Calculated properties

Task: estimate the DFT (PBEsol) result for tetraindium tritelluride [Pnnm, orthorhombic].
Answer: E_f -0.25 eV per atom
Experimentally, it has a formation enthalpy of -235.5 kJ/mol (powder, 298.15 K, bomb calorimetry of the reaction with Te to InTe).

Q: What does DFT (r2SCAN) give for HgGa2O4 [Fd-3m, cubic]?
A: The E_f is -1.56 eV per atom.

Q: What does DFT (r2SCAN) give for the (101) surface of Pb2B2O5 [P1, triclinic]?
A: The γ_surf is 0.60 J m⁻².

Q: What does DFT (r2SCAN) give for the (111) surface of B-niobium pentoxide?
A: The VBM depth below vacuum is 7.66 eV.
When Nb2O5 (phase not stated) is measured, the ionisation energy is 7.79 eV.

Q: What does DFT (r2SCAN) give for the (011) surface of Bi24Nb2O41 [P222, orthorhombic]?
A: The γ_surf is 0.59 J m⁻².

Q: What does r2SCAN+rVV10 give for AgCd2InSe4 [I-42m, tetragonal]?
A: The B_0 is 54 GPa.

Q: What does r2SCAN+U give for GaV3O9 [C2/c, monoclinic] (remark: without LO-TO splitting)?
A: The ω_max(Γ) is 1043 cm^-1.

Task: estimate the DFT (r2SCAN) result for the (102) surface of ThCr2Si2-type SmNi2As2 (spin-unpolarized).
Answer: γ_surf 0.91 J m⁻²

Task: estimate the DFT (r2SCAN) result for AlSiP [R3m, rhombohedral].
Answer: a-axis lattice thermal conductivity at 300 K (r2SCAN, phonon BTE) 89.92 W/(m·K), phonon thermal conductivity along b at 300 K from r²SCAN Boltzmann transport calculations 89.92 W/(m·K), κ_ph ∥ c (300 K, BTE, r2SCAN) 68.84 W/(m·K), thermal-conductivity-weighted median phonon mean free path at 300 K from r2SCAN BTE calculations 218.1 nm, direction-averaged phonon thermal conductivity of the isotopically pure crystal at 300 K from the Boltzmann transport equation with r2SCAN 84.19 W/(m·K) and four-phonon scattering rate of heat-carrying phonons normalized to their total rate at 300 K (Boltzmann equation, r2SCAN functional) 7.0 %

Task: estimate the DFT (r2SCAN) result for the (10-12) surface of CsScW2O8 [P-3m1, trigonal].
Answer: γ_surf 0.31 J m⁻²

Task: estimate the DFT (r2SCAN) result for Y2Ir2Sn [C2/c].
Answer: D_calc 10.49 g/cc, E_compound − E_competing phases -20 meV/atom, cohesion energy 6.05 eV per atom and electronic density of states at the Fermi level N(E_F) 0.70 per eV per atom

Q: What does DFT (r2SCAN) give for Cu2AlBSe4 [I-4]?
A: The E_f is -0.46 eV per atom.

Task: estimate the hybrid DFT (HSE06) result for ordered BeGeAs1.5P0.5 [C2, monoclinic].
Answer: calculated direct band gap 1.68 eV

Q: What does hybrid DFT (HSE06) give for Pb2Ti3O8 [Cmc21, orthorhombic]?
A: The calculated direct band gap is 3.83 eV.

Q: What does hybrid DFT (HSE06) give for Ba2HfO4 [I4/mmm, tetragonal]?
A: The E_f is -3.23 eV per atom.

Task: estimate the hybrid DFT (HSE06) result for Rb2PtAs2 [Cmcm, orthorhombic].
Answer: calculated bandgap 1.18 eV

Q: What does DFT (r2SCAN) give for the (001) surface of Ag4HgGe2S7 [Cc, monoclinic]?
A: The γ_surf is 0.31 J m⁻².

Q: What does perturbation theory (r2SCAN) give for SbSiTe3 [R-3, rhombohedral] (temperature: 300, bands: hse06, carriers: holes, doping: 19)?
A: The electronic contribution to the dielectric constant as entered in AMSET is 15.6.

Q: What does anisotropic Eliashberg theory in r2SCAN give for Sr3Sn5 [Cmcm]?
A: The superconducting transition temperature from anisotropic Eliashberg theory with the r2SCAN functional is 1.1 K.

Task: estimate the time-dependent r2SCAN result for wurtzite-derived Zn3MoN4.
Answer: energy loss at the strongest EEL peak by time-dependent density functional theory 20.4 eV

Task: estimate the DFT (r2SCAN) result for the (101) surface of InOF [Fddd].
Answer: γ_surf 0.91 J m⁻²

Q: What does r2SCAN+rVV10, from the optical spectrum give for Nd2InGa2 [P4/mbm]?
A: The plasma frequency ω_p of the free electrons is 2.93 eV.

Task: estimate the Meep, on r2SCAN result for B20 iron germanide.
Answer: wire grid polarizer contrast ratio at 193 nm 22.7 dB and wire-grid transmittance T at λ = 193 nm 37 %

Task: estimate the a calculation of effective masses (r2SCAN on HSE06's structure, without spin-orbit coupling) result for ZrNbO4F [Pmma, orthorhombic].
Answer: conduction-band density of states effective mass 1.08 m₀, m*_DOS,h 3.54 m₀, average effective mass of holes 2.33 m₀, minimum interband spacing to the next-higher band over near-edge electron states 0.43 eV, minimum directional electron effective mass 0.28 m₀ and maximum directional electron effective mass 11.48 m₀